FePd3Au intermetallic [C2/c, no. 15]
functional: r2SCAN
lattice parameter along the a axis: 4.780 Å
unit-cell parameter b: 13.84 Å
c lattice constant: 4.782 Å

NbMnIrAl intermetallic [F-43m, no. 216]
functional: r2SCAN
lattice parameter along the a axis: 6.087 Å

As2Bi3Ga6In2Sb3 [C2, no. 5]
functional: PBEsol
volume per atom: 30 Å^3/atom

B3 OZn
functional: optPBE-vdW
calculated largest energy gap near the Fermi level: 0.713 eV
calculated E_gap (HOMO-LUMO): 0.713 eV
observed: band gap = 3.27 eV (zinc blende)

Ir2Al8Ge (iridium aluminum germanide) [C2/m, no. 12], (010) slab, 21.4 Å thin film
functional: HSE06
density of states within about 0.2 eV of the Fermi energy: 0.253 states/eV per atom

Na2MgZrSe4 (sodium magnesium zirconium selenide) [P2/m, no. 10], neutral point defect V_Se (next to 2 Mg, 3 Na and 1 Zr), pure-element reservoirs, 32-atom supercell
functional: BEEF-vdW
remark: doubtful: it includes the strain energy of another functional's geometry
formation enthalpy: 3.0 eV

ZrTi3Zn8 intermetallic [P3m1, no. 156], neutral point defect V_Ti (next to 1 Ti, 12 Zn and 3 Zr), 36-site supercell
functional: HSE06
density of states within about 0.4 eV of the Fermi energy: 0.362 states/eV per atom
spin polarisation in the vicinity of the Fermi level: -3.78 %
net spin magnetisation per cell: 14.98 μB
highest spin magnetic moment among all atomic sites: 1.481 μB

Mg4Ag5Sn [P4/mmm], (110) surface, 9.6 Å film
functional: PBEsol
calculated band gap: 0.0 eV

KZn4P3 (potassium zinc phosphide) [R-3m, no. 166], (11-20) slab, 6.0 Å thin film
functional: LDA
electron affinity (EA): 3.9 eV

Co2Cu5 intermetallic [I4/mmm, no. 139], (101) slab, 10.0 Å thin film
functional: PBEsol
density of states within about 0.2 eV of the Fermi energy: 0.677 states/eV per atom
spin polarisation in the vicinity of the Fermi level: -47.69 %
highest spin magnetic moment among all atomic sites: 1.840 μB

IrLa2O2P2Ru [P-4m2, no. 115]
functional: PBEsol
density of states within about 0.4 eV of the Fermi energy: 0.176 states/eV per atom

BaPdInSn2 intermetallic [I4mm, no. 107], (100) slab, 4.8 Å thin film
functional: HISS
calculated band gap: 0.0 eV

Fe6Co [I4/mmm], (001) surface, 9.8 Å film
functional: PBEsol
WF: 4.0 eV

V3Al intermetallic [Cmmm, no. 65], (010) slab, 6.4 Å thin film
functional: PBEsol
density of states within about 0.2 eV of the Fermi energy: 0.994 states/eV per atom

PtPd2Cu intermetallic [Cmcm, no. 63], (001) slab, 7.6 Å thin film
functional: PET-OMAD-S (machine-learned potential)
surface energy σ: 1.8 J m⁻²

Pt2AuSn4 intermetallic [R-3m, no. 166]
functional: r2SCAN
volume per atom: 22 Å^3/atom

half-Heusler LiMgN, point defect Cd_Li, 1 of 16 replaced
functional: rVV10
calculated largest energy gap near the Fermi level: 1.885 eV
calculated E_gap (HOMO-LUMO): 0.000 eV
observed: undoped LiMgN (alloy, Fm-3m): band gap = 3.3 eV

BaPdZnAl intermetallic [R3m, no. 160], (11-20) slab, 10.9 Å thin film
functional: LDA
calculated band gap: 0.0 eV

K2PdTe2 (potassium palladium telluride) [Immm, no. 71], (100) slab, 8.0 Å thin film
functional: r2SCAN
WF: 3.3 eV

Sc2HfB6 [P6/mmm], (10-10) surface, 14.1 Å film
functional: r²SCAN+SOC
calculated band gap: 0.0 eV

C3GeSi3Sn [P3m1, no. 156], point defect P_Si (site 2 of 6), 5.56% P substitution
functional: HSE06
density of states within about 0.4 eV of the Fermi energy: 0.083 states/eV per atom

ZnWO4 (zinc tungsten oxide) [P2/c, no. 13], point defect S_O (2-fold site), 1 of 16 replaced
functional: PBEsol
ΔE_sub: 3.4 eV

InAl2P3 (indium aluminum phosphide) [Cc, no. 9]
functional: HISS
calculated direct gap Eg,dir: 2.808 eV

As4Bi3Pt4Sb [R3, no. 146]
functional: HSE06
calculated band gap: 0.0 eV